Simulation summary

- YAuO2 (P63/mmc): DFT-PBEsol electron effective mass m* 0.43 m₀
- ordered Ta0.5Nb0.5N (Pmma), 3/3 SL: HISS density of states within about 0.4 eV of the Fermi energy 0.117 states/eV per atom
- Na2Cu2BrClI2 (P3m1), 2 + 2 superlattice: r2SCAN+D4 calculated band gap 1.5 eV
- BeHgSiGeAs4 (I-4), 1/1 SL: DFT-PBEsol directionally averaged hole effective mass (harmonic mean) 0.110 m₀
- Cd2SeS (P3m1), 3 + 3 superlattice: DD-RSH-CAM calculated band gap 1.8 eV
- CsRb3Pt2Bi4 (Amm2): DFT-PBEsol mean atomic volume 37 Å³/atom
- HfTiCu3 (P2_1/m), 2/2 SL: DFT-r2SCAN magnetic moment 0.1 μ_B/atom
- LaCoGe3 (I4mm): PET-OMat-S (machine-learned potential) mean atomic volume 19 Å³/atom [measured: volume 18.67 Å³/atom (diffraction)]
- HgCu2SbSe2S2 (Fmm2), 1/1 SL: WC calculated band gap 0.0 eV
- Cs2MnCdBr6 (P-6m2), 2 + 2 superlattice: SOGGA (remark: not the ground state) magnetic moment 0.5 μ_B/atom
- Hf2Zr2C2SeS (P-6m2), 1/1 SL: PET-OMAD-S (machine-learned potential) incompressibility 161 GPa
- IrIn4 (Fmmm): PET-MAD-S 1.6 (machine-learned potential) E_f -0.2 eV/atom